First-principles data

| formula | space group | case | measured | method | result |
|---|---|---|---|---|---|
| ZnPd$_5$ | #65 | - | - | DFT (r2SCAN) | unit-cell edge length a 3.828 Å; cell parameter along the b axis 11.65 Å; lattice constant c 3.935 Å; crystal density 11.30 g/cm3; mean NN distance 2.706 Å |
| Bi2OS2 | P4/nmm | -3% biaxial strain in the (110) plane | unstrained Bi2OS2 (P4/nmm): a = 3.961, c = 13.808 Å (powder XRD) | HSE06+D3 | unit-cell edge length a 3.890 Å; lattice constant c 13.55 Å; crystal density 8.073 g/cm3; mean NN distance 2.454 Å; shortest S–neighbor distance in the first coordination shell 2.468 Å; longest S–X distance (X = first-shell neighbor) 2.823 Å |
| MgCu2SiS4 | I-42m | +0.75% biaxial strain in the (001) plane | unstrained MgCu2SiS4 (phase not stated): density = 3.392 g/cm³ (X-ray density, orthorhombic) | DFT (r2SCAN) | unit-cell edge length a 5.432 Å; lattice constant c 10.13 Å; crystal density 3.420 g/cm3; mean NN distance 2.226 Å; shortest Cu–neighbor distance in the first coordination shell 2.303 Å; longest Cu–X distance (X = first-shell neighbor) 2.303 Å |
| Ga$_3$BP$_4$ | #160 | +1% axial strain in the [0001] direction | - | DFT (r2SCAN) | unit-cell edge length a 3.699 Å; lattice constant c 36.91 Å; crystal density 3.917 g/cm3; mean NN distance 2.214 Å; shortest Ga–neighbor distance in the first coordination shell 2.309 Å; longest Ga–X distance (X = first-shell neighbor) 2.369 Å |
| ordered Ba$_{0.25}$Sr$_{0.75}$S | #65 | - | - | DFT (r2SCAN) | unit-cell edge length a 8.694 Å; cell parameter along the b axis 12.29 Å; lattice constant c 4.341 Å; crystal density 3.784 g/cm3; mean NN distance 3.043 Å |
| ordered Ga$_{0.75}$Al$_{0.25}$As | #6 | - | - | DFT (r2SCAN) | unit-cell edge length a 6.588 Å; cell parameter along the b axis 3.999 Å; lattice constant c 6.921 Å; crystal density 4.880 g/cm3; mean NN distance 2.452 Å; ∠(a, c) of the conventional cell 90.02 ° |
| CuBa$_2$O$_2$F | #166 | biaxially strained by +2% in the (0001) plane | - | DFT (r2SCAN) | unit-cell edge length a 4.309 Å; lattice constant c 24.13 Å; crystal density 4.997 g/cm3; mean NN distance 2.243 Å; shortest Cu–neighbor distance in the first coordination shell 1.788 Å; longest Cu–X distance (X = first-shell neighbor) 1.788 Å |
| Zr$_2$Se | #194 | biaxially strained by +0.5% in the (11-20) plane | - | DFT (r2SCAN) | unit-cell edge length a 3.519 Å; lattice constant c 12.40 Å; crystal density 6.561 g/cm3; mean NN distance 2.781 Å; shortest Zr–neighbor distance in the first coordination shell 2.781 Å; longest Zr–X distance (X = first-shell neighbor) 2.785 Å |